K2ZnCl2Br2 (No. 139)
functional: PET-OMat-S (machine-learned potential)
shear modulus (Hill average): 7.74 GPa
Young's modulus (Hill average): 20.26 GPa
elastic constant C11: 30.63 GPa
elastic constant C12: 9.44 GPa
elastic constant C13: 12.09 GPa
elastic constant C33: 31.18 GPa

MnP-type VS, (010) plane strained biaxially by -2.4%
functional: DFT-PBEsol
density of states within about 0.2 eV of the Fermi level: 0.853 states/eV per atom
energy relative to the unstrained cell: 16.56 meV/atom
mean in-plane stress, positive in tension: -8.488 GPa

Ca2NiO3F (No. 129)
functional: DFT-PBEsol
remark: without LO-TO splitting
highest zone-center phonon: 663 cm-1

Ni3O (No. 182)
functional: DFT-PBEsol
density of states within about 0.2 eV of the Fermi level: 1.381 states/eV per atom
spin polarisation near the Fermi level: 3.99 %
largest spin moment on one atom: 0.294 μB

6H-SiC (P63mc), started as P63mc (form 2)
functional: DFT-r2SCAN
energy relative to the R3m structure: -0.72 meV/atom

MgTl2CdF6 (No. 123), at 12 gigapascals
functional: DFT-HSE06
computed band gap: 4.96 eV

MnCr6Ga6 (No. 71)
functional: DFT-r2SCAN
largest spin moment on one atom: 3.934 μB

HfZrVS6 (P3m1)
functional: DFT-PBEsol
magnetic moment: 0.11 μB/atom

LaYTa2O8 (No. 3), sheared by +2.4% between the [010] and [001] axes
functional: CHGNet 0.3.0 (machine-learned potential)
energy relative to the unstrained cell: 1.078 meV/atom
shear stress: 1.123 GPa

Ca5Pt4 (No. 12), (001) biaxial strain, ε∥ = +2.25%, ε⊥ = 0
functional: DFT-r2SCAN
energy relative to the unstrained cell: 9.808 meV/atom
mean in-plane stress, positive in tension: 2.855 GPa

SrAuO2 (No. 166)
functional: DFT-PBEsol
lowest optical phonon at the zone centre (negative if imaginary): 107.0 cm⁻¹

KLuTe2 (R-3m), on the lattice of KGdTe2
functional: MACE-MPA-0 (machine-learned potential)
elastic constant C44: 11.42 GPa
Poisson's ratio (Hill average): 0.236
longitudinal speed of sound in a polycrystal: 2.687 km/s
transverse speed of sound in a polycrystal: 1.580 km/s
elastic Debye temperature: 156.5 K

MgPb3SnTe5 (R3m), R3m order with 29% unlike pairs
functional: DFT-r2SCAN
lattice constant a: 4.511 Å
lattice constant c: 55.59 Å
density: 7.133 g/cm³
mean distance to the nearest neighbour: 3.164 Å

Li2MnSiSe4 (No. 121), (001) plane strained biaxially by +0.75%
functional: PBEsol+DMFT
largest lasting moment of a d shell in the paramagnet: 4.833 μB
largest instantaneous moment of a d shell: 4.851 μB

Sc5Sb4S (No. 71), uniaxial strain ε = -0.8% along [010]
functional: DFT-PBEsol
density of states within about 0.2 eV of the Fermi level: 0.278 states/eV per atom
energy relative to the unstrained cell: 0.870 meV/atom
uniaxial stress, positive in tension: -1.443 GPa

CuMoO4-III (P-1), -1% biaxial strain in the (001) plane
functional: DFT-PBEsol
remark: doubtful
volume: 10.8 Å³/atom
lab value: unstrained CuMoO4 (P-1): volume 11.13 Å³/atom (diffraction)

In5GaSb5As (No. 156)
functional: N12
volume: 32.7 Å³/atom

Mg3ZnGe2Si2O12 (No. 1)
functional: LAK
volume: 10.8 Å³/atom

TiSn2S2Te2Se2 (No. 12)
functional: PBEsol+SOC
density of states within about 0.2 eV of the Fermi level: 0.331 states/eV per atom

CoPd2 (No. 71)
functional: SevenNet-0 (machine-learned potential)
formation energy: 0.06 eV/atom

C3H3BrN2O3 (P21/m), +0.5% biaxial strain in the (001) plane
functional: r²SCAN+D3(BJ)
electron effective mass: 4.77 m_e

BaMoS3 (No. 221)
functional: PET-MAD-S 1.6 (machine-learned potential)
bulk modulus: 94 GPa

RhSb3Se3S5 (No. 8)
functional: rev-vdW-DF2
formation energy: -0.30 eV/atom

Ce2CuAgO2S2 (No. 11)
functional: DFT-PBEsol
lattice constant a: 7.738 Å
lattice constant b: 3.811 Å
lattice constant c: 8.855 Å
density: 6.992 g/cm³
mean distance to the nearest neighbour: 2.379 Å
β of the conventional cell: 94.81 °

Sc4ZrFe5 (No. 123), at 6 gigapascals
functional: PET-OMat-S (machine-learned potential)
bulk modulus: 157 GPa

Ga4AlAs5 (I-4)
functional: DFT-PBEsol
hole mass (harmonic mean over directions): 0.103 m_e
shear modulus (Hill average): 41.19 GPa
Young's modulus (Hill average): 103.6 GPa
Poisson's ratio (Hill average): 0.258
Vickers hardness (empirical estimate): 6.219 GPa

double perovskite Ba2MgUO6
functional: CHGNet 0.3.0 (machine-learned potential)
volume: 15.2 Å³/atom

HfTi3N2 (No. 99), +2.25% strain along the [001] axis, no transverse cell relaxation
functional: DFT-PBEsol
density of states within about 0.2 eV of the Fermi level: 0.488 states/eV per atom
energy relative to the unstrained cell: 5.747 meV/atom
uniaxial stress, positive in tension: 6.172 GPa

MoTaS2Se2 (P-6m2), +1.6% biaxial strain in the (0001) plane
functional: rev-vdW-DF2
density of states within about 0.2 eV of the Fermi level: 0.500 states/eV per atom
energy relative to the unstrained cell: 6.894 meV/atom
mean in-plane stress, positive in tension: 3.502 GPa

Hf4TeS (P-6m2), P-6m2 order with 0% unlike pairs
functional: r²SCAN-L
density of states within about 0.4 eV of the Fermi level: 0.413 states/eV per atom

CdPbAs2 (No. 40), at the lattice parameters of CdSnAs2
functional: DFT-r2SCAN
reflectance at 589 nm: 35.05 %
refractive index at 589 nm: 3.049
extinction coefficient at 589 nm: 1.543
refractive index at 193 nm: 1.220
extinction coefficient at 193 nm: 2.216

Sr2Mg2ZnCu3Si4 (No. 8)
functional: DFT-PBEsol
volume: 18.2 Å³/atom